First-principles data

Task: estimate the MACE-MPA-0 (machine-learned potential) result for ZrTiPd in No. 129.
Answer: frequency of the lowest Γ-point optical mode (negative values denote imaginary frequencies) 73.56 cm^-1

Q: What does hybrid DFT (HSE06) give for V<sub>2</sub>Mo in No. 139?
A: The near-Fermi-level density of states (DOS, window half-width ≈ 0.2 eV) is 0.988 states/eV per atom and the Fermi velocity averaged over the Fermi surface is 4.780 10⁵ m/s.

Q: What does DFT (PBEsol) give for Rh<sub>2</sub>Ga<sub>2</sub>Sn in No. 164 (remark: without LO-TO splitting)?
A: The maximum zone-center phonon frequency (no LO-TO splitting) is 238 cm^-1.

Task: estimate the DFT (PBEsol) result for Zr<sub>2</sub>NbPd in No. 123.
Answer: formation enthalpy -0.35 eV/atom

Task: estimate the Hartree-Fock result for CdZn<sub>2</sub>S<sub>3</sub> in No. 44.
Answer: calculated energy gap 9.42 eV

Q: What does r2SCANh+SOC give for Al<sub>7</sub>PAs<sub>5</sub>Sb in No. 160?
A: The calculated energy gap is 0.96 eV.

Q: What does DFT (PBEsol) give for LiICl2 in P63/mmc?
A: The orientationally averaged effective hole mass (harmonic average) is 0.882 m₀.

Task: estimate the DFT (r2SCAN) result for Mg<sub>6</sub>SSe<sub>2</sub>Te<sub>3</sub> in No. 6 (-2.4% biaxial strain in the (100) plane).
Answer: largest S–ligand distance in the first coordination shell 2.508 Å and relative change in the (100) interplanar spacing 2.476 %

Q: What does DFT (PBEsol) give for LaPdSn in No. 189?
A: The calculated energy gap is 0.00 eV.

Q: What does vdW-DF2 give for VPO<sub>5</sub> in No. 129?
A: The formation enthalpy is -2.33 eV/atom.
In experiments on VPO5 (phase not stated), the formation enthalpy is -1658.5 kJ/mol (298 K).

Q: What does DFT-LDA give for TiV<sub>2</sub>Si<sub>2</sub>C<sub>5</sub> in No. 156?
A: The formation enthalpy is 0.01 eV/atom.

Task: estimate the DFT (PBEsol) result for MnFe<sub>3</sub> in No. 194 (remark: doubtful).
Answer: magnetization M 0.11 μB/atom

Task: estimate the vdW-DF2 result for CoC<sub>2</sub>N<sub>2</sub>SeS in No. 8.
Answer: maximum site-projected spin moment 0.849 μ_B

Task: estimate the r2SCAN-L result for ZrNi<sub>6</sub>Al in No. 123 (-1.5% biaxial strain in the (110) plane).
Answer: calculated energy gap 0.00 eV

Task: estimate the HSE12s result for AgCu<sub>2</sub>Sn<sub>2</sub> in No. 187.
Answer: near-Fermi-level density of states (DOS, window half-width ≈ 0.2 eV) 0.290 states/eV per atom

Q: What does rVV10 give for RaAl<sub>2</sub>Br<sub>6</sub> in No. 146?
A: The calculated lowest direct band-gap energy E<sub>dir</sub> is 3.445 eV.

Q: What does AFQMC give for Ca<sub>2</sub>BeN<sub>2</sub> in No. 139?
A: The atomization energy per atom is 4.438 eV/atom.

Task: estimate the PET-MAD-S 1.6 (machine-learned potential) result for Ba2CuPdSn6 in Amm2.
Answer: aggregate shear-wave velocity V<sub>S</sub> 1.813 km s⁻¹ and Debye temperature from elastic constants 201.1 K

Q: What does PET-MAD-S 1.6 (machine-learned potential) give for TaZrC<sub>2</sub> in No. 174?
A: The formation enthalpy is -0.25 eV/atom.

Q: What does DFT (r2SCAN) give for NaPN<sub>2</sub> in No. 227?
A: The volume is 12.4 A^3/atom.
In experiments on NaPN2 (I-42d), the volume is 10.78 Å³/atom (diffraction).

Q: What does DFT (r2SCAN) give for InSb in No. 87 (on the lattice of InBi)?
A: The calculated energy gap is 0.00 eV.
Measurements on unstrained InSb (zinc blende, F-43m) find a band gap of 0.24 eV.

Task: estimate the DFT (r2SCAN) result for YLuAgO<sub>2</sub> in No. 107.
Answer: formation enthalpy -2.64 eV/atom

Task: estimate the MACE-MPA-0+D3(BJ) (machine-learned potential) result for Ba<sub>3</sub>VSe<sub>5</sub> in No. 140.
Answer: Voigt–Reuss–Hill shear modulus 22.19 GPa, Hill Young's modulus E<sub>H</sub> 55.85 GPa, second-order elastic constant C<sub>11</sub> 58.27 GPa, second-order elastic constant C<sub>12</sub> 24.55 GPa, second-order elastic constant C<sub>13</sub> 30.47 GPa and second-order elastic constant C<sub>33</sub> 60.65 GPa

Task: estimate the DFT (PBEsol) result for Sn<sub>5</sub>Ge<sub>4</sub>Si in No. 82.
Answer: near-Fermi-level density of states (DOS, window half-width ≈ 0.4 eV) 0.055 states/eV per atom, Voigt–Reuss–Hill shear modulus 32.53 GPa, Hill Young's modulus E<sub>H</sub> 81.31 GPa, second-order elastic constant C<sub>11</sub> 91.62 GPa, second-order elastic constant C<sub>12</sub> 32.39 GPa and second-order elastic constant C<sub>13</sub> 38.59 GPa

Q: What does LDA+SOC give for Nb<sub>2</sub>TiSiC<sub>4</sub> in No. 156?
A: The near-Fermi-level density of states (DOS, window half-width ≈ 0.2 eV) is 0.489 states/eV per atom.

Task: estimate the DFT (r2SCAN) result for SrIn<sub>5</sub> in No. 191 (+3.38% shear strain between [11-20] and [0001]) (remark: without LO-TO splitting).
Answer: maximum zone-center phonon frequency (no LO-TO splitting) 127 cm^-1

Q: What does PBEsol+DMFT give for NiNbTe in No. 156 (on the lattice of NiSbTe)?
A: The largest long-lived d-shell local moment in the paramagnetic state is 0.611 μ_B, the maximum equal-time d-shell moment is 1.865 μ_B and the mass enhancement m*/m is 1.441.

Q: What does SevenNet-0 (machine-learned potential) give for Ta<sub>5</sub>Pt in No. 12 (-0.75% biaxial strain in the (100) plane) (remark: without LO-TO splitting)?
A: The maximum zone-center phonon frequency (no LO-TO splitting) is 133 cm^-1.

Task: estimate the DFT-LDA result for SrZn<sub>2</sub>N<sub>2</sub> in No. 164.
Answer: volume 12.7 A^3/atom

Q: What does PBEsol+SOC give for CuCl<sub>3</sub> in No. 12?
A: The magnetization M is 0.00 μB/atom.

Task: estimate the hybrid DFT (HSE06) result for SrMgZn<sub>5</sub> in No. 119 (on the lattice of SrMgAu5).
Answer: near-Fermi-level density of states (DOS, window half-width ≈ 0.2 eV) 0.258 states/eV per atom

Q: What does DFT-LDA give for ScAgSn in No. 216 (remark: doubtful: it includes the strain energy of another functional's geometry)?
A: The formation enthalpy is -0.49 eV/atom.